DFT results

With DFT-LDA, we obtain for YCrFeCoC [Pmmm] (-3% biaxial strain in the (001) plane) a volume per atom of 11.1 Å³ per atom.
Calculations on chalcopyrite CuGaS2 (uniaxially strained by +1.5% along [100]) with HSE06 hybrid DFT yield a volume per atom of 19.0 Å³ per atom. As measured, unstrained CuGaS2 (I-42d) has a volume of 18.72 Å³/atom (diffraction).
Calculations on Hf2Ni2Au [P4/mbm] (-2% (100) biaxial strain) with GGA-PBEsol yield a volume per atom of 15.2 Å³ per atom.
Calculations on V2Cu [P-3m1] with MS2 (remark: doubtful: it includes the strain energy of another functional's geometry) yield a ΔEf of 0.16 eV per atom.
With vdW-DF-C09, we obtain for LiSr2AgO4 [P4/mmm] a bulk modulus K of 96 GPa.
With SOGGA11, we obtain for TiAgPtAl [I-4m2] a ΔEf of -0.61 eV per atom.
With r2SCAN meta-GGA, we obtain for LuGaF6 [R-3] a Hill shear modulus of 28.45 GPa, a Hill-averaged Young's modulus of 57.00 GPa, a C11 of 49.86 GPa, a C12 of -20.75 GPa and a C13 of 19.54 GPa.
With GGA-PBEsol, we obtain for MoSn4C5 [P3m1] an optical reflectivity at a wavelength of 589 nm of 32.67 %, an index of refraction n for 589 nm light of 3.390, an absorption index k at 589 nm of 0.932, an index of refraction n for 193 nm light of 2.104 and an absorption index k at 193 nm of 2.328.
Calculations on BaZnSi [P63/mmc] (-1.2% biaxial strain in the (10-10) plane) with MACE-MPA-0 (machine-learned potential) yield a volume per atom of 26.9 Å³ per atom. When unstrained BaZnSi (P63/mmc) is measured, the volume is 26.90 Å³/atom (diffraction).
Calculations on Sr2NiPt3Si4 [P-4m2] with r2SCAN meta-GGA yield a volume per atom of 17.9 Å³ per atom.
With GGA-PBEsol, we obtain for Mn2NiPdAl4 [Pmmm] (+4.5% (001) biaxial strain) a longest Mn bond length in the first coordination shell of 3.346 angstrom and a strain along the (001) plane normal of -3.168 %.
With GGA-PBEsol, we obtain for PbCdSTe [R3m] an electron effective mass m* of 0.35 m₀.
With HSE06 hybrid DFT, we obtain for Ti2Ta3Si4 [P21/c] (cell parameters taken from Hf2Ta3Si4) a density of states within about 0.4 eV of the Fermi energy of 0.334 states/eV per atom.
Calculations on SiCl4 [I-43m] (at 2 gigapascals) with GW (G0W0@HSE06) yield a calculated minimum direct energy gap of 9.734 eV.
Calculations on ZrIrAs [P-43m] with optB88-vdW yield a density of states within about 0.4 eV of the Fermi energy of 0.548 states/eV per atom.
With SevenNet-l3i5 (machine-learned potential), we obtain for Y2FePt3Si4 [P-4m2] a volume per atom of 16.7 Å³ per atom.
With rev-vdW-DF2, we obtain for MgGeO3 [P21/m] (-1.5% uniaxial strain along [010]) an electron effective mass m* of 0.37 m₀.
Calculations on Li2NbVTe4 [P-6m2] with r2SCAN meta-GGA yield a volume per atom of 22.4 Å³ per atom.
With HSE06 hybrid DFT, we obtain for Ba2TiOS3 [Immm] a calculated energy gap of 1.76 eV.
Calculations on Hf3Fe4Sn [R-3m] with rVV10 yield a volume per atom of 15.5 Å³ per atom.
With evGW0@r²SCAN, we obtain for Cs2AuI3Br2 [P-1] a calculated minimum direct energy gap of 1.070 eV.
Calculations on LaCO [C2/m] with r2SCAN meta-GGA yield a calculated energy gap of 3.39 eV.
Calculations on BiFeO3 [P4mm] (-1.5% uniaxial strain along [100]) with rev-vdW-DF2 yield a volume per atom of 13.1 Å³ per atom. Experiment gives unstrained BiFeO3 (R3c) a volume of 12.48 Å³/atom (diffraction).
Calculations on Hf3B2 [P4/mbm] with MS1 yield a density of states within about 0.2 eV of the Fermi energy of 0.832 states/eV per atom.